First-principles data

Task: estimate the r2SCAN result for V6ReFe [I4/mmm].
Answer: volume 13.1 Å³/atom

Q: What does r2SCAN give for hexagonal ZrO [P-62m]?
A: The volume is 12.9 Å³/atom.
As measured, ZrO (Fm-3m) has a volume of 12.33 Å³/atom (diffraction).

Task: estimate the r2SCANh result for Al$_{2}$LaN$_{3}$ [Cmc2$_{1}$].
Answer: volume 13.1 Å³/atom

Q: What does r2SCAN give for Lu12Zr11PO41N [Cm]?
A: The volume is 15.4 Å³/atom.

Q: What does r2SCAN give for NbZr$_{4}$C$_{5}$ [I4/mmm]?
A: The volume is 12.7 Å³/atom.

Q: What does HSE06+D3 give for MgRbAs [P4/nmm]?
A: The volume is 26.6 Å³/atom.

Q: What does r2SCANh give for GaBe$_{4}$Cd$_{15}$S$_{20}$ [P1]?
A: The volume is 22.5 Å³/atom.

Q: What does HSE06 give for Ca$_{2}$Ge$_{3}$O$_{8}$ [C2/m]?
A: The volume is 11.6 Å³/atom.

Task: estimate the r2SCAN result for LuTe$_{2}$ [C2/m].
Answer: volume 33.9 Å³/atom

Task: estimate the r2SCAN result for Ga$_{3}$Ni$_{13}$Ho$_{6}$ [R-3m].
Answer: volume 15.2 Å³/atom

Task: estimate the r2SCAN result for Pb$_{3}$Zr$_{6}$C$_{4}$ [R3m].
Answer: volume 18.4 Å³/atom

Task: estimate the r2SCAN result for CoMo$_{2}$As$_{3}$ [Pnma].
Answer: volume 15.5 Å³/atom

Q: What does r2SCAN give for Zn$_{2}$Ta$_{3}$N$_{2}$ [P6$_{3}$/mmc]?
A: The volume is 13.1 Å³/atom.

Task: estimate the r2SCAN+U result for VCr$_{5}$Ba$_{6}$O$_{24}$ [P2$_{1}$/m].
Answer: volume 15.5 Å³/atom

Q: What does r2SCAN give for Pd$_{2}$CsAs$_{2}$ [C2/m]?
A: The volume is 26.7 Å³/atom.

Q: What does r2SCAN give for TiVRu2 [Fm-3m]?
A: The volume is 13.9 Å³/atom.

Q: What does r2SCAN give for Zn2Al [Pmma]?
A: The volume is 15.0 Å³/atom.

Q: What does r2SCAN+rVV10 give for PbMgIn4Al4F30 [P-1]?
A: The volume is 12.2 Å³/atom.

Q: What does r2SCAN+rVV10 give for Sc$_{7}$Bi$_{8}$PbTe$_{24}$ [R3m]?
A: The volume is 32.9 Å³/atom.

Task: estimate the r2SCAN result for Si$_{2}$C$_{3}$H$_{6}$ [R-3c].
Answer: volume 8.7 Å³/atom

Q: What does r2SCAN give for WV$_{6}$O$_{14}$ [P4$_{2}$/mnm]?
A: The volume is 10.1 Å³/atom.

Q: What does r2SCAN give for Ta4Nb4Ge3C6 [P-6m2]?
A: The volume is 13.2 Å³/atom.

Q: What does r2SCAN give for AlF3 [P1]?
A: The volume is 11.2 Å³/atom.
In experiments on AlF3 (R-3c), the volume is 10.90 Å³/atom (diffraction).

Q: What does r2SCAN give for Ir$_{2}$NaSi$_{2}$ [P4/mbm]?
A: The volume is 14.3 Å³/atom.

Task: estimate the r2SCAN+rVV10 result for Cs$_{2}$MnAlC$_{6}$N$_{6}$ [Fm-3m].
Answer: volume 15.8 Å³/atom

Q: What does r2SCAN give for Zn$_{19}$SnC$_{20}$N$_{40}$ [P1]?
A: The volume is 13.2 Å³/atom.

Task: estimate the HSE06 result for BaLiP [P4/nmm].
Answer: volume 24.5 Å³/atom

Q: What does r2SCAN give for CuPd$_{3}$S [Cc]?
A: The volume is 14.4 Å³/atom.

Task: estimate the HSE06 result for KSbS$_{2}$ [C2/c].
Answer: volume 30.4 Å³/atom

Task: estimate the r2SCAN result for AgAu2 [P-3m1].
Answer: volume 17.4 Å³/atom

Task: estimate the r2SCAN result for Ga$_{2}$Zn$_{3}$Cu$_{2}$ [Ibam].
Answer: volume 14.1 Å³/atom

Q: What does r2SCAN give for HgHf$_{21}$Ge$_{2}$C$_{14}$Sb$_{12}$ [R-3]?
A: The volume is 21.6 Å³/atom.